Simulation summary

| formula | space group | system | observed | functional | result |
|---|---|---|---|---|---|
| Ba3Lu2O6 | R-3c | - | - | r2SCAN | total magnetic moment per atom 0.0 μB/atom |
| RuBe2 | P4/nmm | - | - | r2SCAN | total magnetic moment per atom 0.0 μB/atom |
| FeCo<sub>3</sub>N | #221 | - | - | r2SCAN | theoretical density 7.98 g/cc; signed distance to the hull of all other phases (positive above) 84 meV/atom; cohesive energy E<sub>c</sub> 4.73 eV atom⁻¹; DOS at the Fermi level 0.65 per eV per atom |
| Ba<sub>2</sub>AcNbO<sub>6</sub> | #225 | - | - | HSE06 | computed E<sub>gap</sub> 4.5 eV |
| matlockite-type BaClF | P4/nmm | - | - | r2SCAN0 | formation energy -3.7 eV atom⁻¹ |
| witherite (BaCO3) | Pnma | - | - | HSE06 | computed E<sub>gap</sub> 6.3 eV |
| Ba<sub>3</sub>SrB<sub>8</sub>O<sub>16</sub> | #30 | - | - | r2SCAN+rVV10 | modulus of rigidity (G) 32 GPa; E 84 GPa |
| Rb<sub>2</sub>NaP | #194 | - | - | HSE06 | average volume per atom 34 A^3/atom |
| iodine(I) chloride (ICl) | #14 | - | formation enthalpy -8.4 kcal/mol, or -0.182 eV/atom (298 K) | r2SCAN+D4 | formation energy -0.2 eV atom⁻¹ |
| AgAu<sub>3</sub>O<sub>4</sub> | #12 | - | - | vdW-DF3-opt2 | computed E<sub>gap</sub> 0.3 eV |
| Tl<sub>3</sub>AgCr<sub>4</sub>O<sub>14</sub> | #15 | - | - | r2SCAN+rVV10 | average volume per atom 15 A^3/atom |
| BaSiN2 | Cmce | - | volume 15.09 Å³/atom (150 K, diffraction) | PBE | average volume per atom 16 A^3/atom |
| Y<sub>2</sub>GeTe<sub>4</sub> | #166 | - | - | HSE06 | computed E<sub>gap</sub> 1.6 eV |
| Tl<sub>5</sub>Nb<sub>2</sub>S<sub>4</sub>Cl<sub>9</sub> | #71 | - | - | r2SCAN+rVV10 | theoretical density 5.37 g/cc; signed distance to the hull of all other phases (positive above) -8 meV/atom; cohesive energy E<sub>c</sub> 3.73 eV atom⁻¹ |
| RbScSe<sub>2</sub> | #194 | - | - | r2SCAN+rVV10 | total magnetic moment per atom 0.0 μB/atom |
| K<sub>2</sub>Cr<sub>3</sub>F<sub>9</sub> | #8 | - | - | r2SCAN+U | μ<sub>0M</sub> 0.64 T; magnetic energy difference ΔE = E<sub>other</sub> − E<sub>FM</sub> (lowest-energy other order) 20.5 meV per magnetic atom |
| C15 YIr2 | Fd-3m | - | volume 17.75 Å³/atom (diffraction) | PBE | average volume per atom 18 A^3/atom |
| ThFeH<sub>3</sub> | #63 | - | - | PBEsol | average volume per atom 10 A^3/atom |
| KMn<sub>4</sub>NCl<sub>6</sub> | #216 | - | - | r2SCAN+U | average volume per atom 25 A^3/atom |
| anhydrous magnesium perchlorate (Mg(ClO<sub>4</sub>)<sub>2</sub>) | #119 | - | - | r2SCAN | total magnetic moment per atom 0.0 μB/atom |
| LiEu<sub>2</sub>IrO<sub>6</sub> | #14 | - | - | PBE | formation energy -2.1 eV atom⁻¹ |
| Fr2HfCl6 | P-3m1 | - | - | HSEsol | formation energy -2.2 eV atom⁻¹ |
| dilithium oxalate (Li<sub>2</sub>C<sub>2</sub>O<sub>4</sub>) | #58 | - | Li2C2O4 (P21/c): formation enthalpy -1375 kJ/mol, or -1.782 eV/atom (powder, 298.15 K, solution calorimetry) | HSE06 | formation energy -1.7 eV atom⁻¹ |
| BaCaIrH5 | P4mm | - | - | r2SCAN | formation energy -0.7 eV atom⁻¹ |
| Hg<sub>3</sub>Re<sub>2</sub>O<sub>8</sub> | #2 | - | - | r2SCAN+rVV10 | computed E<sub>gap</sub> 2.1 eV |
| Np2Se5 | P42/nmc | - | - | r2SCAN | theoretical density 8.77 g/cc; signed distance to the hull of all other phases (positive above) 1 meV/atom; cohesive energy E<sub>c</sub> 4.49 eV atom⁻¹; DOS at the Fermi level 0.67 per eV per atom |
| OsBe | #221 | - | - | PBE | average volume per atom 11 A^3/atom |
| AgBiTe2 | P63mc | - | AgBiTe2 (P-3m1): volume 29.89 Å³/atom (diffraction) | r2SCAN+rVV10 | average volume per atom 29 A^3/atom |
| nickel diphosphide (NiP<sub>2</sub>) | #166 | no spin | NiP2 (phase not stated): density 4.7 g/cm³ (synthesised at 65 kbar) | PBE | theoretical density 4.40 g/cc; cohesive energy E<sub>c</sub> 4.18 eV atom⁻¹; DOS at the Fermi level 0.39 per eV per atom |
| Ni<sub>7</sub>In<sub>2</sub>Si<sub>8</sub>O<sub>26</sub> | #1 | - | - | r2SCAN+U | theoretical density 4.83 g/cc; signed distance to the hull of all other phases (positive above) 44 meV/atom |
| Ca<sub>2</sub>BN | #12 | - | - | r2SCAN+rVV10 | total magnetic moment per atom 0.0 μB/atom |
| Nb2Se3S | R3m | - | - | optB86b-vdW | average volume per atom 21 A^3/atom |